First-principles data

1. monoclinic Pb5Se7 (C2/m, no. 12): HSE06 calculated E_gap 0.00 eV
2. cubic PuRu (Pm-3m, no. 221), +0.8% uniaxial strain along [110]: PBEsol (remark: doubtful) calculated E_gap 0.00 eV
3. orthorhombic cadmium orthosilicate (Cd2SiO4) (Pbam, no. 55): MN12-SX calculated E_gap 2.80 eV
4. rhombohedral NaBrF2 (R-3m, no. 166), -1.2% biaxial strain in the (0001) plane: HSE06 calculated E_gap 3.17 eV
5. rhombohedral ordered In0.2Al0.8P0.8Sb0.2 (R3m, no. 160), +3% biaxial strain in the (0001) plane, other dimensions held: r2SCAN calculated E_gap 0.87 eV
6. KInP2S7 (C2), at 0.5 GPa: r²SCANh calculated E_gap 3.20 eV
7. GaAlSe2 (P-6m2), on the lattice of GaAlTe2: HSE06+D3 calculated E_gap 0.91 eV
8. triclinic C4H8N2O2Se (P-1, no. 2): HISS+SOC calculated E_gap 3.74 eV
9. rhombohedral ordered Sb1.5P3As0.5Ga2 (R3m, no. 160): PBEsol calculated E_gap 0.00 eV
10. tetragonal YCo2Si2 (I4/mmm, no. 139): AM05 calculated E_gap 0.00 eV
11. SnSe (I4/m), at 1 GPa: vdW-DF-cx calculated E_gap 0.85 eV; vs experiment: SnSe (orthorhombic GeS type, Pnma) at ambient pressure: band gap = 0.9 eV
12. SrPbCu4O6 (C2/m), -1.5% uniaxial strain along [100]: PBEsol calculated E_gap 0.00 eV
13. tetragonal Ta3HfO8 (I4/mmm, no. 139): HSE06 calculated E_gap 0.00 eV
14. tetragonal NbMo2CrN2 (P4mm, no. 99), +3% biaxial strain in the (001) plane: PBEsol+DMFT calculated E_gap 0.00 eV
15. cubic titanium (Ti) (Fm-3m, no. 225): LDA calculated E_gap 0.00 eV; vs experiment: Ti (P63/mmc): band gap = 0 eV (a metal, no gap)
16. tetragonal BaVMnP2 (I-4m2, no. 119), -2.25% biaxial strain in the (001) plane: PBEsol+DMFT calculated E_gap 0.00 eV